First-principles data

crystal	symmetry	case	method	remark	result	measured
ilmenite-type manganese titanate	-	-	r2SCAN+U	with HSE06's ε∞	highest Γ-point phonon frequency including LO-TO splitting 763 1/cm	-
cubic barium zirconate	-	-	HSE06+D3	-	average volume per atom 14.4 Å³/atom	volume = 14.73 Å³/atom (diffraction)
silver iodate	Pca2_1	-	optB88-vdW	-	computed direct band gap 2.25 eV	band gap = 3.4 eV (approximate value)
rock-salt tantalum carbide	-	-	DFT-r2SCAN	-	enthalpy of formation -0.68 eV atom⁻¹	formation enthalpy = -0.7467 eV/atom (compiled thermochemical value)
gadolinium orthoferrite perovskite	-	-	RPBE	-	enthalpy of formation -2.23 eV atom⁻¹	formation enthalpy = -1370 kJ/mol (compiled experimental thermochemistry)
lithium metasilicate	Cmc2_1	-	B3LYP	-	computed electronic band gap 7.49 eV	-
barium chromate(V)	R-3m	-	DFT-HSE06	-	computed direct band gap 2.19 eV	-
K2EuSiSe5	P2_1/c	-	r2SCAN+rVV10	-	magnetic moment 0.78 μB per atom	-
iseite (Mn2Mo3O8)	-	-	r2SCAN+D3	D3 may have made this false	average volume per atom 11.3 Å³/atom	volume = 11.48 Å³/atom (293 K, diffraction)
tetragonal scheelite BiVO4	I41/a	-	B3LYP	of the electrons alone, at long wavelengths	refr. index 2.42; double refraction 0.175	BiVO4 (phase not stated): refractive index = 2.45 (single crystal, at 670 nm, mean refractive index)
rock-salt sodium iodide	-	-	DFT (LDA)	-	average volume per atom 30.7 Å³/atom	volume = 33.90 Å³/atom (diffraction)
samarium scandate	Pnma	using the r²SCAN-relaxed structure	DD-r2SCANH	4f levels left out	computed direct band gap 7.13 eV	SmScO3 (Pnma): band gap = 5.55 eV (film, ellipsometry)
YIG	Ia-3d	-	B3LYP	-	computed electronic band gap 3.30 eV	band gap = 2.8 eV
orthorhombic ZnSb	Pbca	-	HSE06+D3	-	Θ_D 273 K	Debye temperature = 225 K (orthorhombic, 80 K)
corundum-type Mg4Ta2O9	-	-	DFT-HSE06	-	unit-cell edge length a 5.155 Å; unit-cell edge length c 14.029 Å	a = 5.161, c = 14.043 Å
rutile cobalt(II) fluoride	-	-	optB86b-vdW	-	average volume per atom 11.7 Å³/atom	volume = 11.69 Å³/atom (diffraction)
copper cadmium titanium oxide (Cu3CdTi4O12)	Im-3	structure relaxed with r2SCAN+D4	DFT-HSE06	on the structure from r²SCAN+D4, of the electrons alone, at long wavelengths	refr. index 2.45; double refraction 0.000	-
ytterbium	Fm-3m	-	BEEF-vdW	-	average volume per atom 36.8 Å³/atom	Yb (P63/mmc): volume = 41.63 Å³/atom (diffraction)
cubic cobalt(II) oxide	Fm-3m	-	AM05	the same as without the splitting, since it is a metal in AM05	highest Γ-point phonon frequency including LO-TO splitting 358 1/cm	zone-centre LO phonon = 520 cm⁻¹ (rock-salt, neutron scattering)
zinc-blende indium phosphide	F-43m	using the r2SCAN-rVV10 relaxed structure	r2SCAN+rVV10 with independent particles and G0W0's gap	at long wavelengths	refr. index 3.01; double refraction 0.000	refractive index = 3.1
sodium telluride	Fm-3m	-	LAK	-	computed electronic band gap 2.83 eV	-
rock-salt EuSe	Fm-3m	-	DFT-HSE06	-	B_0 44 GPa	bulk modulus = 52 GPa (298 K)
pyrope (Mg3Al2Si3O12)	-	-	vdW-DF3-opt2	-	unit-cell edge length a 11.496 Å	a = 11.459 Å (pyrope, synthetic end member)
aluminum hydride	R-3c	-	DFT-PBEsol	-	unit-cell edge length a 4.341 Å; unit-cell edge length c 11.781 Å	a = 4.449, c = 11.804 Å (α)